Calculated properties

crystal & symmetry & system & method & remark & result & experiment \\
\hline
ScYAl2N4 & P2/m & -4.5% biaxial strain in the (010) plane, other dimensions held & GGA-PBEsol & - & mean distance to the nearest neighbour 2.050 Å; shortest distance from N to its first shell of neighbours 1.971 Å; longest distance from N to its first shell of neighbours 2.239 Å & - \\
GeSn2SiO8 & C2/m & - & MACE-MPA-0 (machine-learned potential) & - & lowest optical phonon at the zone centre (negative if imaginary) 125.4 cm⁻¹ & - \\
2H-BaMnO3 & P63/mmc & at 4.5 GPa & GGA-PBEsol & not the ground state & largest spin moment on one atom 2.644 μB & BaMnO3 (P63/mmc) at ambient pressure: ordered moment 1.31 μB (for Mn, 1.7 K, neutron powder diffraction) \\
hexagonal La2O3 & P-3m1 & - & PBE+D3(BJ) & doubtful & hole mass (harmonic mean over directions) 1.652 m_e & - \\
BeCd4Zn3Te8 & Pm & -2% biaxial strain in the (100) plane & PBE+D3(BJ) & - & hole mass (harmonic mean over directions) 0.281 m_e & - \\
HfNbCN & P3m1 & - & rev-vdW-DF2 & - & volume 11.4 Å³ per atom & - \\
In5Sb3As2 & I-4m2 & -2.25% biaxial strain in the (001) plane & GGA-PBE & - & strain normal to the (001) plane 2.338 % & - \\
Ta5Ni & Cmmm & at 7.5 GPa & SevenNet-l3i5 (machine-learned potential) & - & volume 16.6 Å³ per atom & - \\